Calculated properties

Task: estimate the DFT (PBEsol) result for Hf2N [P42/mnm] (+2.25% biaxial strain in the (001) plane).
Answer: volume 15.5 Å³/atom

When unstrained SiO2 (P3221) is measured, the volume is 12.56 Å³/atom (diffraction).
Task: estimate the DFT (PBEsol) result for α-quartz silicon dioxide (-2% (0001) biaxial strain).
Answer: volume 12.4 Å³/atom

Task: estimate the PET-MAD-S 1.6 (machine-learned potential) result for B20 cobalt monosilicide (+1.5% (111) biaxial strain).
Answer: volume 10.7 Å³/atom

Task: estimate the DFT (PBE) result for Sn7Si5 [P3m1, No. 156] (-3% (0001) biaxial strain).
Answer: density of states within about 0.4 eV of the Fermi level 0.173 states/eV per atom and mean in-plane stress, positive in tension -3.067 GPa

Q: What does DFT (PBEsol) give for Cd2SSe [P3m1, No. 156] (remark: doubtful)?
A: The formation energy is -0.58 eV/atom.

Task: estimate the DFT (PBE) result for HfMoO4 [P2_1/c, No. 14].
Answer: magnetic moment 0.33 μB/atom

Q: What does DFT (LDA) give for TiSn3Se8 [C2/m] (remark: doubtful)?
A: The density of states within about 0.4 eV of the Fermi level is 0.254 states/eV per atom.

Experiment gives CdSe (P63mc) a volume of 28.05 Å³/atom (diffraction).
Q: What does DFT (PBEsol) give for zinc-blende CdSe [F-43m]?
A: The volume is 28.2 Å³/atom.